DFT results

1. ScNiCuAl (F4̄3m, No. 216): r²SCAN calculated bandgap energy 0.00 eV
2. Cs₂SrMgI₂Br₄ (I4/mmm, No. 139), on the lattice of Cs2CaMgI2Br4: GGA-PBEsol calculated bandgap energy 3.93 eV
3. Cd₆STe₅ (P3̄m1, No. 164): HISS+SOC calculated bandgap energy 0.00 eV
4. Na₃SeF (Pm3̄m, No. 221): DD-RSH-CAM calculated bandgap energy 4.20 eV
5. kesterite Ag₂ZnSnS₄: HSE calculated bandgap energy 1.69 eV
6. Zr₃Se₂ (I4/mmm, No. 139): HISS calculated bandgap energy 0.00 eV
7. ordered Si₀.₅Ge₀.₅ (P6̄m2, No. 187), +1.2% shear strain between [0001] and [11-20]: DD-r2SCANH calculated bandgap energy 0.97 eV; vs lab value: Si0.5Ge0.5 (alloy, amorphous): optical gap 1.45 eV (film, hydrogenated a-Si,Ge:H, about 50 at.% Ge, glow discharge, Tauc plot)
8. cubic SrTiO₃ (Pm3̄m, No. 221): HSE calculated bandgap energy 3.31 eV; vs lab value: band gap 3.25 eV (perovskite, indirect)
9. ScNi₅ (Cmmm, No. 65): HSE calculated bandgap energy 0.00 eV
10. C₃Si₇ (Imm2, No. 44): DFT-LDA calculated bandgap energy 0.00 eV
11. Cu₂CdSiSe₂Te₂ (C2, No. 5): HSE calculated bandgap energy 1.36 eV
12. EuFeGe₃ (I4mm, No. 107): GGA-PBEsol calculated bandgap energy 0.00 eV
13. CaV₂O₆ (C2/m, No. 12): DD-RSH-CAM+SOC calculated bandgap energy 6.38 eV
14. CaIrGe₂ (R3̄m, No. 166), on the lattice of SrIrGe2: HSE calculated bandgap energy 0.00 eV
15. CsAlSe₃ (Cc, No. 9): PBEsol+SOC calculated bandgap energy 1.74 eV
16. NaInH₄ (Cmcm, No. 63): DD-RSH-CAM calculated bandgap energy 6.81 eV
17. HfTiMoPd (P4mm, No. 99): r2SCAN+SOC calculated bandgap energy 0.00 eV
18. ZnN₆ (P2₁/c, No. 14), +1.5% uniaxial strain along [010]: DD-r2SCANH calculated bandgap energy 6.60 eV
19. scrutinyite (PbO₂), +3.6% shear strain between [001] and [100]: GGA-PBEsol calculated bandgap energy 0.00 eV; vs lab value: unstrained PbO2 (β, P42/mnm): optical gap 1.7 eV
20. alpha-ThSi2-type LaGe₂, +1.5% uniaxial strain along [001]: HSEsol calculated bandgap energy 0.00 eV; vs lab value: unstrained LaGe2 (ThSi2 type (tI12), I41/amd): band gap 0 eV (a metal, no gap)
21. Ti₃Ru₄Ta (Pmmm, No. 47): HSE calculated bandgap energy 0.00 eV
22. Sc2LiCuO4 (R-3m), 2 + 2 superlattice: DFT-LDA calculated bandgap energy 2.40 eV
23. 4H-ZnS, at 7.5 GPa: HSE12s calculated bandgap energy 4.00 eV; vs lab value: ZnS (4H, P63mc) at ambient pressure: band gap 3.85 eV
24. BiMoN₃ (Cmcm, No. 63), -3% biaxial strain in the (001) plane, other dimensions held: TASK calculated bandgap energy 0.77 eV
25. In₂Al₂AsSb₃ (P4̄m2, No. 115): DFT-LDA calculated bandgap energy 0.22 eV
26. BaS₃ (P4̄2₁m, No. 113), +1.5% biaxial strain in the (001) plane: revPBE0 calculated bandgap energy 3.24 eV; vs lab value: BaS3 (P-421m): band gap 2.51 eV (nanostructure, diffuse reflectance)
27. Y₂ZnGeO₆ (R3̄, No. 148): DD-RSH-CAM calculated bandgap energy 7.14 eV
28. CuNbO₃ (C2/m, No. 12), +2.4% biaxial strain in the (001) plane, other dimensions held: HSE calculated bandgap energy 2.09 eV; vs lab value: unstrained CuNbO3 (monoclinic, C2/m): band gap 2.0 eV
29. MgSbSe₂I (C2/m, No. 12), +1.6% uniaxial strain along [100], other dimensions held: HISS calculated bandgap energy 2.19 eV
30. LaTeCl (P6₃mc, No. 186): GW (G₀W₀@PBE) calculated bandgap energy 3.87 eV
31. In4Al2As3Sb3 (P3m1), on the lattice of In4Al2P3Sb3: r2SCAN+D3(BJ) (remark: doubtful: the gap is so narrow that the bands may be crossed or inverted) calculated bandgap energy 0.06 eV
32. LiZnInSe₃ (P1, No. 1): r2SCAN+D3(BJ)-ATM calculated bandgap energy 1.82 eV